First-principles data

AgPbPuO5 [C2/c, #15] by r²SCAN → calculated VBM–CBM gap 1.05 eV
La2Mg4CuAu [Amm2, #38] by r²SCAN → stiffness coefficient c44 30.0 GPa, stiffness coefficient c55 26.0 GPa, stiffness coefficient c66 46.6 GPa
Sc2Mg6Zr [P6/mmm, #191] by r²SCAN → ε1 at 633 nm -10, imaginary part of the relative permittivity at 633 nm 15
LaWN3 [R3c] by HSE → calculated VBM–CBM gap 2.03 eV; vs measured: band gap = 1.2 eV (powder)
NiPt2Se4 [Fd-3m] by r²SCAN → average Ni Bader charge 0.33 e, average Pt Bader charge 0.18 e, average Se Bader charge -0.17 e
C4H4N6 [Fdd2, #43] by r2SCAN+rVV10 → average C Bader charge 0.42 e, average H Bader charge 0.18 e, average N Bader charge -0.40 e
LiCa3Si2N5 [C2/c] by r²SCAN → hole effective mass mh* at 19° to the [101] axis 0.98 m0, hole effective mass mh* at 18° to the [10−1] axis 1.4 m0, hole mass along the b-axis 13 m0
AgSc(SeO4)2 [C2/m, #12] by r²SCAN → principal EFG component Vzz at the Se site -5.83 ×10²¹ V/m², η of the EFG at Se 0.30